{"formula": "electron-impact dissociative attachment of BrO2 gas forming BrO and O⁻", "xc": "B2GP-PLYP-D3(BJ)//ωB97X-D3(BJ)", "remark": "not checked against measurements", "thermochemical threshold Eth(0 K) [eV]": 0.77}
{"formula": "a-SiOCN containing 11 at.% H (Si40O40N18C10H14 cell)", "case": "reaction Si-N + H2O → Si-OH + H-N of one molecule with one Si-N bond, at one 1.73 Å bond picked for a low transition state, with the attacked Si bonded to 2 O, 1 N and 1 C, and the leaving N to 3 Si at angles of 107° and 135° to the bond, at the transition state", "xc": "r²SCAN+rVV10", "remark": "the glass is a bond-switching model; the attacked bond doesn't fully break", "interatomic distance from the attacked Si center to the leaving-group N [Å]": 1.89, "Si–O distance (attacked atom to the molecule's O) [Å]": 1.90, "O(molecule)–H(transferred) distance [Å]": 1.87, "distance between the leaving N and the transferred H [Å]": 1.03}
{"formula": "incoming H atom adsorbed on Ir(111) with 7.8 CH3 per nm² already on the surface", "case": "supercell area of 1.03 nm²", "xc": "RPBE//rev-vdW-DF2", "remark": "the same calculation in rev-vdW-DF2 missed its lab check on clean surfaces", "ΔEf (vs. H2(g)) [eV]": -0.07, "ΔΔE_ads vs. clean surface (positive = weaker binding) [eV]": 0.31}
{"formula": "bare anatase TiO2(101)", "case": "ordered monolayer of the thiol C11H22S (R-SH → RS* + H*, R = undec-10-enyl, H* on a surface anion), 2.58 molecules per nm², 1 per cell", "xc": "BEEF-vdW on rev-vdW-DF2 geometries", "remark": "this kind of calculation missed its lab check; such changes were mostly too negative; protons moved, so the layer isn't quite the equation's product", "vacuum level shift ΔE_vac on coating, excluding band bending [eV]": -1.14}
{"formula": "clean Cu2O(111) surface", "case": "ordered monolayer of the alcohol C8H18O (R-OH → RO* + H*, R = octyl, H* on a surface anion), molecular coverage 4.84 nm⁻², 3 per periodic cell", "xc": "rev-vdW-DF2", "remark": "this kind of calculation missed its lab check; such tilts were far too large; a non-stoichiometric surface may be more stable; not every molecule is bonded to the surface; protons moved, so the layer isn't quite the equation's product; includes a rearrangement of the surface", "mean tilt angle θ of the tails relative to the surface normal [degrees]": 33}
{"formula": "Mg substituting for Al at the Σ3 (112)[1-10] symmetric tilt grain boundary in NiAl with the CsCl structure", "case": "A = 0.80 nm² per solute", "xc": "r2SCAN", "remark": "not checked against measurements", "change in ideal work of separation per segregant atom, Rice-Wang thermodynamic model, segregant at its most favourable site on either fracture surface (negative if embrittling) [eV]": -0.70, "solute-induced change in work of separation, with the solute at its most stable site on either fracture surface [J/m²]": -0.14, "free-surface segregation energy ΔE_seg^FS in NiAl, relative to the solute on a substitutional bulk site, for the most stable site on either fracture surface (negative = segregation favored) [eV]": -0.80}
{"formula": "amorphous In-Ga-Zn oxide (In:Ga:Zn = 1:1:2)", "case": "O atom (neighbours Zn at 1.88 Å (which has 3 O), Zn at 1.98 Å (4 O), Zn at 2.07 Å (4 O), In at 2.17 Å (6 O); 3.48 Å from the defect) at an O vacancy holding one H (charge -1; as H on metal; the missing O was bonded to 2 In and 2 Zn; nearest metals In at 1.7 Å, Zn at 1.9 Å, Zn at 2.0 Å, Zn at 2.6 Å and Zn at 3.3 Å)", "xc": "r2SCAN", "remark": "such values missed their lab check; a learned potential made the glass; it may ionize in a larger cell; metals trap two of the electrons, and in HSE06 such forms are almost never as stable as charge +1; includes a lasting rearrangement of the glass", "¹⁷O quadrupolar coupling constant C_Q [MHz]": 1.94, "asymmetry parameter of the nuclear quadrupole interaction": 0.43}
{"formula": "amorphous multicomponent oxide with In, Ga and Zn cations in a mole ratio of 1:4:1", "case": "O atom (bonded to 2 In and 1 Ga; 3.01 Å from the defect) at an O vacancy (charge 0; the missing O was bonded to 1 In and 2 Ga; nearest metals Ga at 1.6 Å, Ga at 1.7 Å, In at 2.0 Å, Ga at 3.0 Å and Ga at 3.3 Å)", "xc": "HSE06 on r²SCAN geometries", "remark": "such values missed their lab check; a learned potential made the glass", "¹⁷O quadrupolar coupling constant C_Q [MHz]": 4.56}
{"formula": "amorphous In-Ga-Zn oxide (In:Ga:Zn = 2:2:1)", "case": "O atom (bonded to 1 In and 2 Ga at 1.81 to 2.07 Å), defect-free, quenched sample 1", "xc": "r2SCAN", "remark": "such values missed their lab check; a learned potential made the glass", "¹⁷O quadrupolar coupling constant C_Q [MHz]": 5.67, "asymmetry parameter of the nuclear quadrupole interaction": 0.47}
{"formula": "monoclinic zirconia", "sg": "P2_1/c, monoclinic", "case": "vacancy on the Zr sublattice (VZr), M_tot = 1 μ_B at q = -3, M_tot = 0 μ_B at q = -4", "xc": "r2SCAN", "remark": "one charge is never the lowest (negative U); the carrier changes its orbital on the way; from an extrapolated curve; such barriers missed their lab check, and real ones can be far lower", "Marcus barrier for conduction-band electron capture by the -3 charge state [eV]": 0.59}
{"formula": "the gas-phase dissociative electron attachment e⁻ + CH2FCHF2 → CHF2⁻ + CH2F", "case": "parent molecule: 1,1,2-trifluoroethane", "xc": "B2GP-PLYP-D3(BJ)//ωB97X-D3(BJ)", "remark": "not checked against measurements", "thermochemical threshold Eth(0 K) [eV]": 3.28}
{"formula": "D022 Ni3V", "case": "relaxed using the r2SCAN functional", "xc": "r2SCAN", "ballistic-limit conductance per cross-sectional area, current crossing the (001) plane [×10¹⁵ S/m²]": 0.634, "ballistic-limit conductance per cross-sectional area, current crossing the (100) plane [×10¹⁵ S/m²]": 0.589, "ballistic-limit conductance per cross-sectional area, current crossing the (110) plane [×10¹⁵ S/m²]": 0.627, "ballistic-limit conductance per cross-sectional area, current crossing the (101) plane [×10¹⁵ S/m²]": 0.599, "ballistic-limit conductance per cross-sectional area, current crossing the (111) plane [×10¹⁵ S/m²]": 0.631}
{"formula": "the reaction SiH2N(C(CH3)(NCH3))(CH3)* → Me-amd* + SiH2* on Co/Si-terminated CoSi(100)", "case": "Me-amd: N,N'-dimethylacetamidinate", "xc": "optB88-vdW//rev-vdW-DF2", "remark": "not checked against measurements", "reaction energy at infinite separation of the adsorbed species [eV]": 0.01}
{"formula": "gas-phase dissociation Pt(MeCp)Me⁺ → PtMe⁺ + MeCp", "xc": "ωB97M-V//ωB97X-D3(BJ)", "remark": "not checked against measurements; spin-contaminated; lacks the spin-orbit correction", "ΔE_diss(0 K) [eV]": 4.35}
{"formula": "GaN:Dy (16.7 cat%), layered hexagonal structure with the layers fixed flat", "case": "fully relaxed Ga40Dy8N48 supercell, one special quasi-random structure", "xc": "r²SCAN+rVV10", "ECN(Ga)": 3.6, "average first-shell bond length of Ga [Å]": 1.961, "ECN(Dy)": 4.6, "average first-shell bond length of Dy [Å]": 2.245, "ECN(N)": 3.4, "average first-shell bond length of N [Å]": 1.985}
{"formula": "hydrogen interstitial (H_i) in amorphous Ga-Zn oxide with Ga:Zn = 5:1", "case": "q = +1, O–H group with O–Ga = 1.86, 2.04 Å and H···O = 1.55 Å to the next O", "xc": "r2SCAN", "remark": "a learned potential made the glass; this method's wavenumbers just missed their lab check", "ω(O-H), harmonic stretch [1/cm]": 2851, "d_O-H [Å]": 1.007, "Bader charge of the hydrogen atom [e]": 0.63}
{"formula": "two-atom system of uncharged Cr and Pb in free space", "case": "lowest potential curve found, separated-atom asymptote set to zero", "xc": "scalar-relativistic r²SCAN", "remark": "not checked against measurements; lacks spin-orbit coupling, which matters here", "V(r = 1.6 Å) [eV]": 16.05, "V(r = 1.8 Å) [eV]": 6.216, "V(r = 2 Å) [eV]": 1.885, "V(r = 2.2 Å) [eV]": 0.054, "V(r = 2.4 Å) [eV]": -0.799}
{"formula": "the gas-phase ion-pair formation e⁻ + MoCl4(OEt) → MoCl3(OEt)⁺ + Cl⁻ + e⁻", "xc": "ωB97M-V//ωB97X-D3(BJ)", "remark": "not checked against measurements", "thermochemical threshold Eth(0 K) [eV]": 6.77}
{"formula": "process e⁻ + MoH(CO)5 → MoH(CO)4⁻ + CO (DEA, gas phase)", "xc": "B2GP-PLYP-D3(BJ)//ωB97X-D3(BJ)", "remark": "not checked against measurements", "thermochemical threshold Eth(0 K) [eV]": -1.62}
{"formula": "clean TiN(100)", "case": "intact adsorbed Si(nPr)Cl3, 0.86 nm⁻² coverage", "xc": "r²SCAN on r²SCAN+rVV10 geometries", "remark": "at best metastable, as a reacted form is lower; a bond of the surface opens", "work function after adsorption [eV]": 3.33}
{"formula": "gaseous SbMe2(iPr)", "case": "name: isopropyldimethylantimony", "xc": "ωB97M-V//ωB97X-D3(BJ)", "Sb 5p component of the MO emptied upon vertical ionization [%]": 57, "C 2p component of the MO emptied upon vertical ionization [%]": 19, "Sb 5s component of the MO emptied upon vertical ionization [%]": 13, "H 1s component of the MO emptied upon vertical ionization [%]": 9, "RMS radius of the vertically ionized orbital [Å]": 1.9}
{"formula": "N2H4 adsorbed on Mo(110) precovered with 2.9 (CH3)3CN per nm²", "case": "1.75 nm² cell", "xc": "rev-vdW-DF2", "remark": "this method missed its lab check on clean surfaces", "energy of adsorption (negative = exothermic) [eV]": -0.98}
{"formula": "amorphous phase of InGaZnO4 (270 K/ps quench)", "case": "O atom (bonded to 2 In, 1 Ga and 1 Zn; 2.79 Å from the defect) at an O vacancy holding two H (charge +2; as one H on metal and a hydroxyl; the missing O was bonded to 2 In and 2 Zn; nearest metals Zn at 1.7 Å, Zn at 1.9 Å, In at 2.9 Å, In at 3.4 Å and Ga at 3.5 Å)", "xc": "LAK on r²SCAN geometries", "remark": "such values missed their lab check; a learned potential made the glass; includes a lasting rearrangement of the glass", "¹⁷O quadrupolar coupling constant C_Q [MHz]": 1.92}
{"formula": "polar Pca2₁ Hf0.5Zr0.5O2 containing Cd on 3.12% of cation sites together with compensating O-site vacancies on 1.56% of O sites", "case": "σ = 0, Zr16Hf15CdO63 SQS (one configuration), monodomain, direction 1 = longest axis, direction 3 = +P defined from the fluorite structure", "xc": "r²SCAN+rVV10", "electronic (clamped-ion) part of the piezoelectric coefficient e33 [C m⁻²]": 0.61, "relaxed-ion minus clamped-ion piezoelectric constant e33 [C m⁻²]": -1.95, "clamped-ion elastic constant C33 [GPa]": 428}
{"formula": "tetragonal Al4Ca", "sg": "I4/mmm, tetragonal", "case": "relaxed using the r2SCAN functional", "xc": "LAK + Boltzmann transport with a constant relaxation time", "remark": "the same calculation in r2SCAN missed its lab check on Hall coefficients for a constant mean free path; the mean Hall coefficient's sign depends on the scattering that is assumed; so anisotropic that a polycrystal's value can lie far from the mean", "ordinary low-field Hall coefficient RH for B ∥ a at 295 K (negative for electrons) [×10⁻¹⁰ m³/C]": 3.02, "RH (ordinary, B → 0, B ∥ c, T = 295 K, negative if electron-like) [×10⁻¹⁰ m³/C]": 0.966, "direction-averaged ordinary low-field Hall coefficient RH at 295 K (negative for electrons) [×10⁻¹⁰ m³/C]": 2.33}
{"formula": "Si(001)-(2×1) with SB steps lacking rebonded edge atoms and H passivation away from the reaction site", "case": "reaction PH2* + H* → PH* + H2(g) (elimination from an adsorbed fragment; the group's H leaves with the other site's H, and its P atom bonds to that site) at two neighbouring atoms of a step's edge (Si-PH2 and Si-H), 4.73 nm² supercell", "xc": "HSE06-D3(BJ)//r²SCAN+rVV10 with a ωB97M-V cluster correction", "remark": "not checked against measurements", "ΔE_rxn (separated products) [eV]": 1.29, "ΔE_rxn (adsorbed products, before desorption) [eV]": 1.21, "energy of desorption of the gaseous product [eV]": 0.08}
{"formula": "Cu (111), bare", "case": "reaction [C4H10N]* + Hf(NMe2)4 → NMe2* + [C4H10N]Hf(NMe2)3 (Hf(NMe2)4 = tetrakis(dimethylamido)hafnium) at a full inhibitor layer of butylamine (bound by BuNH2 → C4H10N* + ½ H2; 6.1 per nm²), 1.48 nm² supercell, gas pressure 10 Pa", "xc": "transition-state theory on optB88-vdW//r²SCAN+rVV10", "remark": "not checked against measurements; a surface atom is drawn up, over an unknown barrier; an inhibitor lifts off the surface, over an unknown barrier; from a constrained structure, not a true saddle; includes a rearrangement of the surface; the top may be a constrained point on the way into the layer; with estimated vibrations", "Arrhenius Ea of the reaction from the adsorbed state at 250 °C [eV]": 2.91, "log k (base 10, k in s⁻¹) for the surface reaction from the adsorbed state at 250 °C": -18.1, "log10 of the reactive sticking coefficient at 250 °C": -32.0}
{"formula": "Rh", "sg": "Fm-3m", "case": "Al-O pair (Al on Rh's site and interstitial O), 108-site supercell", "xc": "PBEsol on rescaled r²SCAN geometries", "remark": "not checked against measurements; the interaction reaches far, so further shells and periodic images may matter; only an order of magnitude, with no vibrational entropy", "common logarithm of the equilibrium pair formation constant at 100 °C (pairs over the product of unbound solutes, each normalised per host atom, at infinite dilution)": 12.2, "common logarithm of the equilibrium pair formation constant at 400 °C (pairs over the product of unbound solutes, each normalised per host atom, at infinite dilution)": 7.0}
{"formula": "gas-phase electron-impact dissociative ionization OsO4 + e⁻ → O⁺ + OsO3 + 2e⁻", "xc": "PBE0-D3(BJ)//ωB97X-D3(BJ)", "remark": "not checked against measurements", "thermochemical threshold Eth(0 K) [eV]": 18.31}
{"formula": "two-atom system of uncharged O and Hg in free space", "case": "energy: CM frame, scattering: classical, potential: repulsive part, state: lowest found", "xc": "scalar-relativistic PBE0", "remark": "not checked against measurements", "elastic momentum-transfer cross section Qm at 100 eV [Å²]": 3.11, "elastic momentum-transfer cross section Qm at 300 eV [Å²]": 1.90, "elastic momentum-transfer cross section Qm at 1000 eV [Å²]": 0.990, "elastic momentum-transfer cross section Qm at 3000 eV [Å²]": 0.480}
{"formula": "cubic AlNbRu2", "sg": "Fm-3m, cubic", "xc": "PBEsol", "lattice parameter along the a axis [Å]": 6.125, "measured": "a = 6.15 Å (295 K, powder X-ray diffraction)"}
{"formula": "amorphous multicomponent oxide with In, Ga and Zn cations in a mole ratio of 2:1:3", "case": "In atom (neighbours O at 2.04, 2.06, 2.07 and 2.08 Å; nearest metal In at 3.31 Å; 2.78 Å from the defect) at an O vacancy (charge +1; the missing O was bonded to 2 In, 1 Ga and 1 Zn; nearest metals In at 1.9 Å, Zn at 2.2 Å, Ga at 2.3 Å, In at 2.8 Å and Zn at 3.7 Å)", "xc": "LAK on r²SCAN geometries", "remark": "not checked against measurements; a learned potential made the glass; the isotropic part lacks core polarization; this form is never the stable one in HSE06", "a_iso(¹¹⁵In) [MHz]": 30.9, "¹¹⁵In hyperfine coupling tensor principal component (smallest in magnitude) [MHz]": 26.7, "principal ¹¹⁵In hyperfine coupling constant of intermediate magnitude [MHz]": 28.2, "¹¹⁵In HFCC (largest-magnitude principal component) [MHz]": 37.9}